Calculated properties

monoclinic IrCu2Al6 (No. 10) by PET-OMAD-S (machine-learned potential) -> GH 53.59 GPa, Hill-averaged Young's modulus 138.5 GPa, Poisson's ratio (Hill) 0.293, vL (polycrystal) 5.778 km/s, isotropic aggregate VS 3.128 km/s, Debye temperature derived from elastic moduli 410.7 K
tetragonal MnFeCo3Pd3 (No. 99) by PET-OMat-S (machine-learned potential) -> GH 57.03 GPa, Hill-averaged Young's modulus 152.3 GPa, elastic constant C11 198.4 GPa, elastic constant C12 109.5 GPa, elastic constant C13 146.2 GPa, elastic constant C33 198.2 GPa
trigonal C5Si7 (No. 156) by MACE-MPA-0 (machine-learned potential) -> GH 92.13 GPa, Hill-averaged Young's modulus 225.9 GPa, elastic constant C11 262.4 GPa, elastic constant C12 74.25 GPa, elastic constant C13 61.61 GPa, elastic constant C33 320.9 GPa
hexagonal LaYH6O6 (No. 174) by MACE-MPA-0 (machine-learned potential) (remark: doubtful: the cell is unstable against strain in DFT) -> GH 11.87 GPa, Hill-averaged Young's modulus 33.66 GPa, elastic constant C11 93.03 GPa, elastic constant C12 43.87 GPa, elastic constant C13 50.94 GPa, elastic constant C33 152.8 GPa
tetragonal Li5ScN2Te (No. 123) by PET-OMat-S (machine-learned potential) -> GH 30.01 GPa, Hill-averaged Young's modulus 75.08 GPa, elastic constant C11 83.31 GPa, elastic constant C12 35.30 GPa, elastic constant C13 17.14 GPa, elastic constant C33 153.4 GPa
tetragonal Ru4Pt (No. 139) by PET-OMat-S (machine-learned potential) -> GH 145.4 GPa, Hill-averaged Young's modulus 369.4 GPa, elastic constant C11 530.0 GPa, elastic constant C12 81.28 GPa, elastic constant C13 194.1 GPa, elastic constant C33 414.3 GPa
orthorhombic WB4 (No. 71) by MACE-MPA-0 (machine-learned potential) -> GH 193.1 GPa, Hill-averaged Young's modulus 465.3 GPa
Hf2SnSiO8 (I-4m2) by MACE-MPA-0 (machine-learned potential) -> GH 52.61 GPa, Hill-averaged Young's modulus 145.0 GPa, elastic constant C11 312.4 GPa, elastic constant C12 108.7 GPa, elastic constant C13 138.1 GPa, elastic constant C33 417.7 GPa
orthorhombic AuCu3Sn4 (No. 51) by PET-MAD-S 1.6 (machine-learned potential) -> GH 27.49 GPa, Hill-averaged Young's modulus 74.18 GPa, Poisson's ratio (Hill) 0.349, vL (polycrystal) 3.629 km/s, isotropic aggregate VS 1.747 km/s, Debye temperature derived from elastic moduli 215.9 K
Sc5YN6 (C2/m) by PET-OMat-S (machine-learned potential) -> GH 141.5 GPa, Hill-averaged Young's modulus 338.2 GPa, Poisson's ratio (Hill) 0.195, vL (polycrystal) 9.050 km/s, isotropic aggregate VS 5.571 km/s, Debye temperature derived from elastic moduli 797.8 K
cubic Cs2PbCuBr6 (No. 225) by PET-OMat-S (machine-learned potential) -> GH 7.25 GPa, Hill-averaged Young's modulus 19.75 GPa, elastic constant C11 29.98 GPa, elastic constant C12 20.93 GPa, elastic constant C44 9.94 GPa, Poisson's ratio (Hill) 0.363
tetragonal Pb2ZrSnO6 (No. 123) by SevenNet-0 (machine-learned potential) -> GH 74.26 GPa, Hill-averaged Young's modulus 192.1 GPa, elastic constant C11 251.2 GPa, elastic constant C12 127.7 GPa, elastic constant C13 89.16 GPa, elastic constant C33 282.6 GPa
trigonal B5AlSb6 (No. 156) by PET-OMAD-S (machine-learned potential) -> GH 50.10 GPa, Hill-averaged Young's modulus 126.0 GPa, elastic constant C11 152.4 GPa, elastic constant C12 49.42 GPa, elastic constant C13 47.74 GPa, elastic constant C33 188.5 GPa
ZB InP by DFT (PBE) -> GH 31.76 GPa, Hill-averaged Young's modulus 81.08 GPa, elastic constant C11 88.17 GPa, elastic constant C12 46.49 GPa, elastic constant C44 42.14 GPa [measured: shear modulus 34.3 GPa (isotropic average of measured elastic constants), Young's modulus 89 GPa, C11 101.1 GPa (zincblende, 300 K), C12 57.6 GPa (single crystal, 298 K), C44 46 GPa (single crystal, 298 K)]
trigonal Hg3SSeTe (No. 156) by PET-MAD-S 1.6 (machine-learned potential) -> GH 13.04 GPa, Hill-averaged Young's modulus 35.60 GPa, elastic constant C11 65.88 GPa, elastic constant C12 33.61 GPa, elastic constant C13 30.64 GPa, elastic constant C33 75.90 GPa
hexagonal ZnS (No. 180) by DFT-LDA -> GH 45.98 GPa, Hill-averaged Young's modulus 119.1 GPa, Poisson's ratio (Hill) 0.295, vL (polycrystal) 5.749 km/s, isotropic aggregate VS 3.101 km/s, Debye temperature derived from elastic moduli 401.4 K [measured: ZnS (cubic, F-43m): shear modulus 31.5 GPa; ZnS (phase not stated): Young's modulus 76 GPa, Debye temperature 315 K (calorimetric, limit T to 0 K); ZnS (sphalerite, F-43m): Poisson's ratio 0.29 (CVD material), longitudinal speed of sound 5.31 km/s, transverse speed of sound 2.56 km/s]